| Crystal | Space group | Theory | Result | measured |
|---|---|---|---|---|
| LiMnO₂ | No. 15 | r²SCAN+U | V/N 9.2 A^3/atom | LiMnO2 (Pmmn): volume = 9.26 Å³/atom (diffraction) |
| B₂CsF₇ | No. 18 | DFT-PBE | V/N 18.5 A^3/atom | - |
| CsZn2(BO3)Cl2 | R32 | DFT-HSE06 | theoretical minimum direct energy gap 5.95 eV; calculated density 3.10 g/cm³; energy relative to competing phases -17 meV atom⁻¹ | - |
| BeF₃Rb | No. 62 | r²SCAN+rVV10 | calculated density 3.28 g/cm³; energy relative to competing phases 4 meV atom⁻¹; cohesion energy 4.88 eV atom⁻¹ | - |
| B₄CoTa₂V | No. 38 | DFT-r2SCAN | theoretical band gap 0.00 eV | - |
| Ba₄Fe₃O₁₀ | No. 12 | r²SCAN+U | V/N 14.5 A^3/atom | - |
| Fe₂O₅V | No. 15 | DFT-HSE06 | total magnetic moment per atom 0.00 Bohr magnetons per atom | - |
| KAlICl3 | P21/c | DD-r²SCANH with spin-orbit coupling | theoretical band gap 7.21 eV | - |
| AcLaS₃ | No. 62 | DFT-HSE06 | theoretical band gap 1.94 eV | - |
| Fe₈O₁₆Si₃ | No. 1 | r²SCAN+U | calculated density 4.69 g/cm³ | - |
| IrMnSn | No. 129 | DFT-r2SCAN | formation energy from the elements -0.27 eV atom⁻¹ | - |
| Ba2TiMoO6 | Fm-3m | DFT-r2SCAN | shear modulus of elasticity 101 GPa; tensile modulus 256 GPa | - |
| Cl₆IP | No. 1 | r²SCAN+D4 | total magnetic moment per atom 0.00 Bohr magnetons per atom | - |
| HgIn2SiTe4 | I-42m | DFT-HSE06 | total magnetic moment per atom 0.00 Bohr magnetons per atom | - |
| SbOF3 | P-1 | r²SCAN+D4 | calculated density 4.65 g/cm³; energy relative to competing phases 30 meV atom⁻¹ | - |
| KAl(SO4)2 | P-3 | DFT-PBE | V/N 13.7 A^3/atom | KAl(SO4)2 (P321): volume = 12.72 Å³/atom (diffraction) |